According to PBE, powellite (calcium molybdate) has a theoretical max. energy gap near EF of 3.368 eV and a theoretical occupied-unoccupied gap of 3.368 eV. Experiment gives it a band gap of 3.87 eV (powder, optical band gap).
According to r²SCAN+D3(BJ), a neutral Zr antisite on the Ti site (Zr_Ti) in Se4 Ti1 Zr1 [P2/m] (supercell size: 24 atoms) has a near-Fermi-level density of states (DOS, window half-width ≈ 0.4 eV) of 0.164 states/eV per atom.
According to PET-OMat-S (machine-learned potential), Al3 As2 P1 [P3m1] has a bulk modulus B of 72 GPa.
According to r²SCAN+D3(BJ), a (11-20) slab of Cd2 Mg2 Se3 Te1 [P3m1] (8.8 Å thin film) (remark: doubtful: it includes the strain energy of another functional's geometry) has an E_surf of 0.44 J/m2.
According to PET-OMat-S (machine-learned potential), Bi1 Ce1 Pd1 [F-43m] has a V/N of 26.9 Å³ per atom.
According to rVV10, a neutral vacant S site (Va_S) (site 2 of 2) in nickel phosphorus trisulfide [C2/m] (supercell size: 30 atoms) has a max. displacement of host atoms of 0.329 Å.
According to PBEsol, Ba2ZrTiO6 [P4/mmm] has a V/N of 13.7 Å³ per atom.
According to PBEsol, a (110) slab of Ge2 Si1 Sn1 [I-42d] (6.2 Å slab, dangling bonds saturated with H) has an ionization energy of 4.66 eV.